Task: estimate the HSE06 result for Ag3VS2Se2 (Cmm2) (at the lattice parameters of Na3VS2Se2).
Answer: theoretical direct gap Eg,dir 1.900 eV

Task: estimate the SCAN0 result for ordered Mg0.25Zn0.75S0.5Te0.5 (R3m).
Answer: theoretical direct gap Eg,dir 2.320 eV

Q: What does LDA (VWN) give for CaZrN2 (R-3m)?
A: The theoretical direct gap Eg,dir is 1.008 eV.

Q: What does HSEsol give for β-HgS (F-43m) (ε_[001] = +1%, uniaxial)?
A: The theoretical direct gap Eg,dir is 0.320 eV, the E_strain is 0.381 meV/atom and the uniaxial normal stress (compression negative) is 0.431 GPa.
Measurements on HgS (F-43m) find an optical gap of 0.54 eV (film, absorption edge from transmission and reflection).

Task: estimate the v2-sregTM result for scheelite-type BaWO4 ((001)-plane biaxial strain: +1%).
Answer: theoretical direct gap Eg,dir 4.953 eV

Task: estimate the r2SCAN result for ordered In0.2Ga0.8P (I-4).
Answer: theoretical direct gap Eg,dir 2.027 eV

Task: estimate the r²SCAN0 result for perovskite KTaO3 (strained +1.2% in shear between [110] and [001]).
Answer: theoretical direct gap Eg,dir 5.202 eV
Measurements on unstrained KTaO3 (Pm-3m) find a smallest direct gap of 4.35 eV (single crystal, spectroscopic ellipsometry).

Q: What does HSE06 give for BeCl2 (I-42d)?
A: The theoretical direct gap Eg,dir is 7.915 eV.

Task: estimate the PBEsol result for NaScAg2Cl6 (R3).
Answer: theoretical direct gap Eg,dir 2.541 eV

Task: estimate the PBE0 result for ordered In0.75Ga0.25P0.75Sb0.25 (R3m) (ε_[1-100] = +1.5%, uniaxial).
Answer: theoretical direct gap Eg,dir 1.267 eV, E_strain 1.786 meV/atom and uniaxial normal stress (compression negative) 1.454 GPa

Q: What does r2SCAN give for LaBiCu2O2Te2 (P4mm)?
A: The theoretical direct gap Eg,dir is 0.309 eV.

Q: What does HSE06 give for RbLiO (P4/nmm)?
A: The theoretical direct gap Eg,dir is 1.865 eV.